First-principles data

[MACE-MPA-0 (machine-learned potential)] MoSSe, ultrathin sheet, in-plane εxx = εyy = +2%: strain energy = 11.08 meV atom⁻¹, average in-plane stress σ2D (+ tensile, − compressive) = 2.712 N/m
[MS2] orthorhombic Co₂FeAl in No. 65, Cmmm-ordered, unlike-pair fraction 67% (remark: doubtful: it includes the strain energy of another functional's geometry): ΔE relative to the Cmmm ordered structure (50% unlike pairs) = -19.63 meV atom⁻¹
[MACE-MPA-0 (machine-learned potential)] tetragonal BaPbHf₂O₆ in No. 123, ε_biax = +2.25% in the (110) plane: cell volume per atom = 15.0 Å³/atom
[PET-OMat-S+D3(BJ) (machine-learned potential)] tetragonal PbTiO3 in P4mm, +1.5% uniaxial strain along [110] (remark: doubtful: it relaxed to a cell whose proportions differ from the given one's by over 8%): cell volume per atom = 12.8 Å³/atom; vs expt.: unstrained PbTiO3 (P4mm): volume = 12.68 Å³/atom (298 K, diffraction)
[DFT-PBEsol] trigonal Al₂NP in No. 156, ε_biax = +1.5% in the (0001) plane: cell volume per atom = 15.3 Å³/atom
[DFT-PBE] PbSn4Te5 in I4/mmm: cell volume per atom = 33.9 Å³/atom
[SevenNet-0 (machine-learned potential)] hexagonal HfSiC₂ in No. 186: cell volume per atom = 13.0 Å³/atom
[DFT-HSE06] tetragonal Ca₂HfVO₆ in No. 123, using the Ca₂TiVO₆ cell parameters (remark: doubtful): maximum site-projected spin moment = 0.747 μ_B
[DFT-r2SCAN] WMoO4 in Cm, at 4.5 GPa (remark: doubtful): effective mass of electrons = 0.64 m_e
[DFT-PBEsol] trigonal Ga₆PAs₅ in No. 156, ε_biax = -2.4% in the (101̄0) plane: cell volume per atom = 21.5 Å³/atom
[rev-vdW-DF2] α-SnSe: cell volume per atom = 27.4 Å³/atom; vs expt.: SnSe (Fm-3m): volume = 27.27 Å³/atom (diffraction)
[PBE+D3(BJ)] hexagonal ReSTe in No. 187, under 8 GPa: cell parameter a = 3.205 Å, lattice parameter c = 12.13 Å, ρ = 10.64 g/cc, avg. NN distance rNN = 2.535 Å, shortest Re–neighbor distance in the first coordination shell = 2.384 Å, longest Re–X distance (X = first-shell neighbor) = 2.685 Å
[WC] cubic double perovskite Ba₂ZnWO₆, -1.2% [110] uniaxial strain: strain energy = 1.208 meV atom⁻¹, σ_uniaxial (tensile > 0) = -2.365 GPa
[DFT (LDA)] MgCdGa4O8 in F-43m: polycrystalline Poisson's ratio ν (Hill average) = 0.338, aggregate compressional wave velocity VP = 6.759 km/s, S-wave velocity of the polycrystalline material = 3.344 km/s, ΘD (elastic) = 505.1 K
[DFT (LDA)] tetragonal Sr₂SnNbO₆ in No. 123 (remark: doubtful: it includes the strain energy of another functional's geometry): enthalpy of formation = -2.86 eV atom⁻¹
[SevenNet-l3i5 (machine-learned potential)] rhombohedral YTaAg₂Cu₈ in No. 160, ε_biax = -1% in the (0001) plane: strain energy = 1.740 meV atom⁻¹, avg. in-plane stress (+ = tension) = -1.971 GPa